Simulation summary

r2SCAN+SOC predicts that rock salt tantalum carbide (+1.6% equibiaxial strain in (110)) has a density of states within about 0.2 eV of the Fermi energy of 0.310 states/eV per atom, an average electron speed at the Fermi level of 9.670 10⁵ m/s, a ħω_p (directional average) of 8.252 eV, a product of resistivity and electron mean free path, averaged over directions of 7.171 10⁻¹⁶ Ω m² and an average in-plane normal stress (+ tensile, − compressive) of 10.32 GPa. In experiments on unstrained TaC (Fm-3m), the plasma energy is 7.9 eV (fit to optical phase data).
BLYP gives Au2Nb3 (I4/mmm, tetragonal) (-1.5% [100] uniaxial strain) a density of states within about 0.2 eV of the Fermi energy of 0.762 states/eV per atom, an E_strain of 1.666 meV atom⁻¹ and a uniaxial stress (+ tensile, − compressive) of -1.825 GPa.
mBEEF gives Sc2CdO (R3m, rhombohedral) (using the MgSc2O cell parameters) a density of states within about 0.2 eV of the Fermi energy of 0.653 states/eV per atom and an average electron speed at the Fermi level of 2.948 10⁵ m/s.
PBEsol gives RaRbF6 (Pm-3, cubic) ([001] axis strained by +2%, remaining dimensions unchanged) a density of states within about 0.2 eV of the Fermi energy of 1.434 states/eV per atom, an E_strain of 1.160 meV atom⁻¹ and a uniaxial stress (+ tensile, − compressive) of 0.844 GPa.